Simulation summary

MgCu2-type ZrZn₂, 2 GPa by PET-MAD-S 1.6 (machine-learned potential) -> V/N 16 Å^3/atom [experiment: ZrZn2 (Fd-3m) at ambient pressure: volume = 16.86 Å³/atom (diffraction)]
B1 N2 Sc1 [R3] by LDA -> computed direct band gap 0.542 eV
Ga1 Mg1 N4 Sc1 Sn1 [Pm], under biaxial strain of +3.6% in the (100) plane by PBEsol (remark: without LO-TO splitting) -> highest optical phonon frequency at Γ 666 1/cm
Rb2CaH2Cl2 [P4/mmm] by LDA (remark: without LO-TO splitting) -> highest optical phonon frequency at Γ 1132 1/cm
Al4 B3 P7 [Cm] by r2SCAN -> computed direct band gap 1.169 eV
Al1 Ga2 P3 [P3m1], in the unit cell of Ga₂AlAs₃ by PBE -> single-crystal elastic constant C33 109.0 GPa, single-crystal elastic constant C44 38.99 GPa, Voigt-Reuss-Hill Poisson ratio ν_VRH 0.119, longitudinal sound velocity v_l (polycrystalline) 5.717 km s⁻¹, transverse acoustic velocity v_T in polycrystalline form 3.758 km s⁻¹, Debye temperature from elastic constants 426.6 K
MgZnSe2 [P3m1], -0.8% biaxial strain in the (0001) plane by PBEsol -> wavenumber of the lowest-lying optical phonon at the Brillouin zone centre (negative if imaginary) 49.18 1/cm
cubic Sr₂NiWO₆ [Fm3̄m] by PBEsol -> ρ_calc 7.066 g cm⁻³, mean nearest-neighbour (NN) spacing 2.098 angstrom, unit-cell edge length a 7.846 angstrom, average of the 6 shortest interatomic distances from the Ni site 2.004 angstrom [experiment: Sr2NiWO6 (tetragonal double perovskite, I4/m): density = 6.97 g/cm³ (powder, nanostructure, 292 K, X-ray density, nanocrystalline, 49 nm crystallites, XRD Rietveld refinement)]